DFT results

We ran SCAN on cubic AgAu2Sn (F-43m, No. 216) and found that its volume per atom is 19 Å^3/atom.

When cubic BaSrZrTiO6 (F-43m, No. 216) is calculated with GLLB-SC, the calculated band gap is 4.8 eV.

We ran PBEsol on trigonal lithium strontium hexafluoroaluminate (P312, No. 149) (at the lattice parameters of LiCaAlF6) and found that its frequency of the lowest Γ-point optical mode (negative values denote imaginary frequencies) is 42.89 cm-1.

When orthorhombic dibarium germanate (Pnma, No. 62) (under 6 GPa) is calculated with PBEsol, the a-axis length is 7.436 angstrom, the unit-cell edge length b is 5.716 angstrom, the c lattice constant is 10.14 angstrom, the mass density is 6.341 g/cm^3, the ⟨d_NN⟩ is 1.981 angstrom and the avg. NN distance at the Ge site (4 neighbors) is 1.754 angstrom. When Ba2GeO4 (orthorhombic, Pnma) at ambient pressure is measured, the density is 5.71 g/cm³.

When rhombohedral Ni4GeSi3 (R3, No. 146) (-3% isotropic strain within the (0001) plane) is calculated with PBEsol, the out-of-plane strain normal to (0001) is 3.594 %.

When Zr3TaAl2C2 (P3m1) (+1.5% uniaxial strain along [0001], other dimensions held) is calculated with CHGNet 0.3.0 (machine-learned potential), the ΔE vs. the undeformed cell is 1.829 meV per atom and the uniaxial stress σ (positive in tension) is 2.127 GPa.

We ran rev-vdW-DF2 on hexagonal MoVS4 (P-6m2, No. 187) and found that its volume per atom is 17 Å^3/atom.

We ran SevenNet-0 (machine-learned potential) on trigonal Cd3SSe2 (P3m1, No. 156) and found that its volume per atom is 29 Å^3/atom.

When orthorhombic B5N2P3 (Imm2, No. 44) is calculated with PBE, the frequency of the lowest Γ-point optical mode (negative values denote imaginary frequencies) is 247.3 cm-1.

When tetragonal AgTl (P4/mmm, No. 123) is calculated with PET-OMat-S (machine-learned potential) (remark: doubtful: it relaxed to a cell whose proportions differ from the given one's by over 8%), the single-crystal elastic constant C44 is 3.24 GPa, the Poisson's ratio (Hill) is 0.437, the longitudinal wave speed c_L in a polycrystal is 1.905 km s⁻¹, the polycrystalline shear wave velocity is 0.638 km s⁻¹ and the Debye temperature derived from elastic moduli is 75.10 K.

When antifluorite dilithium sulfide (-2% isotropic strain within the (001) plane) is calculated with GW (G0W0@PBE), the calculated E_g^dir is 6.198 eV.

When B3 beryllium telluride is calculated with rSCAN, the volume per atom is 23 Å^3/atom.

When rock-salt LiCl (Fm-3m) is calculated with LAK, the volume per atom is 17 Å^3/atom. Experimentally, it has a volume of 17.00 Å³/atom (diffraction).

We ran PBE+U on monoclinic PbCr3O7 (P2_1/m, No. 11) and found that its magnetization M is 0.5 μB per atom.

When hexagonal CaMg4Sc (P-6m2, No. 187) is calculated with MACE-MPA-0 (machine-learned potential) (remark: without LO-TO splitting), the highest optical phonon frequency at Γ is 295 cm-1.

When tetragonal Rb2ClBr (P4/mmm, No. 123) (-1.5% isotropic strain within the (001) plane) is calculated with HSE06@PBE, the calculated E_g^dir is 5.345 eV.

When orthorhombic Sr3Ni8Pb3 (Pnnm, No. 58) is calculated with PBE, the volume per atom is 20 Å^3/atom.

When orthorhombic CoNi (Imma, No. 74) is calculated with BLYP, the calculated band gap is 0.0 eV.

When monoclinic potassium orthotungstate (C2/m, No. 12) (under 12 GPa) is calculated with PBEsol, the electron effective mass is 2.40 m₀.

When orthorhombic SrCo2O3 (Cmmm, No. 65) (antiferromagnetic order between adjacent (001) planes) is calculated with PBE, the magnetization M is 0.0 μB per atom.

We ran PBEsol on rhombohedral Al7Te10 (R32, No. 155) (+1% isotropic strain within the (10-10) plane) and found that its volume per atom is 32 Å^3/atom.

We ran PBEsol on antiperovskite La3InN (Pm-3m) (+2.4% biaxial strain in the (001) plane) and found that its volume per atom is 27 Å^3/atom. In experiments on unstrained La3InN (Pm-3m), the volume is 26.96 Å³/atom (diffraction).

We ran LDA on orthorhombic BaSrRu2O6 (Imm2, No. 44) (biaxially strained by +2% in the (001) plane, cell otherwise fixed) and found that its spin polarisation of the electronic states near the Fermi level is -1.28 % and its direction-averaged in-plane stress σ_ip (positive for tension) is 7.954 GPa.

When Zn4S3O (Cm) (-1.2% biaxial strain in the (010) plane) is calculated with PBEsol+D3, the calculated E_g^dir is 0.903 eV.

We ran r2SCAN on monoclinic sodium iron double molybdate (C2/c, No. 15) and found that its magnetization M is 0.4 μB per atom.

When ilmenite CdSnO3 (R-3) is calculated with PBE0@PBE, the calculated E_g^dir is 3.467 eV. Experiment gives CdSnO3 (R-3) a band gap of 3.07 eV (ilmenite).

When trigonal In4TeSe2S (P3m1, No. 156) (P3m1-type order, 12% pairs of dissimilar atoms) is calculated with r²SCAN+rVV10 (remark: doubtful: it includes the strain energy of another functional's geometry), the total energy with respect to the P3m1 configuration with 0% unlike-atom pairs is -0.231 meV per atom.

When trigonal mercury monoxide (P3_221, No. 154) (biaxially strained by +1.5% in the (0001) plane, cell otherwise fixed) is calculated with GW (G0W0@PBE), the calculated E_g^dir is 2.336 eV.

When cubic AuCd3 (Pm-3m, No. 221) is calculated with PBEsol, the incompressibility is 89 GPa.

When cubic In3GaP4 (P-43m, No. 215) is calculated with rSCAN, the calculated band gap is 1.2 eV. When In0.75Ga0.25P (P63mc) is measured, the band gap is 1.6 eV (nanostructure, 10 K, photoluminescence assigned to band-to-band emission).

We ran PET-OMat-S (machine-learned potential) on hcp rhenium (ε_[1-100] = -0.8%, uniaxial) and found that its frequency of the lowest Γ-point optical mode (negative values denote imaginary frequencies) is 103.9 cm-1.

We ran PBE0@PBE on monoclinic In2GaAl3As6 (Cm, No. 8) and found that its calculated E_g^dir is 1.778 eV.